First-principles data

PoBiBr (P3m1) by MS0 -> calculated lowest direct band-gap energy E_dir 0.730 eV
In2CdGeAs4 (#121) by HSEsol -> calculated lowest direct band-gap energy E_dir 0.289 eV
NaCsPo (#129) by HSE -> calculated lowest direct band-gap energy E_dir 2.122 eV
ZnSnS2 (#8) by GW (G0W0@PBE) -> calculated lowest direct band-gap energy E_dir 2.519 eV
Sc2BiSbTe6 (Pm), sheet, 2 layers by HSE -> calculated lowest direct band-gap energy E_dir 0.374 eV
KAs2(110) slab (#12), 13.7 Å thick film by HISS -> calculated lowest direct band-gap energy E_dir 1.267 eV
AgCd2GaSe4 (I-42m), (100) surface, 15.0 Å film by GGA-PBEsol -> calculated lowest direct band-gap energy E_dir 0.919 eV; vs experimental value: bulk AgCd2GaSe4 (Pmn21): band gap = 1.7 eV (293 K, optical absorption edge)
In5P2AsSb2 (#44) by HISS -> calculated lowest direct band-gap energy E_dir 0.464 eV, hole effective mass (harmonic mean over directions) 0.272 mₑ
PbHfO3 (R-3) by HISS -> calculated lowest direct band-gap energy E_dir 5.347 eV; vs experimental value: PbHfO3 (perovskite, Pbam): band gap = 3.4 eV (optical measurement)
SnAg2BeSe4(100) slab (#82), 5.9 Å thick film by HSE -> calculated lowest direct band-gap energy E_dir 0.790 eV
HgNa2K2As2 (#166) by LDA -> calculated lowest direct band-gap energy E_dir 0.520 eV
ordered GaSe0.75S0.25 (#8), 2D slab, 1-layer by HSE06@PBE -> calculated lowest direct band-gap energy E_dir 3.058 eV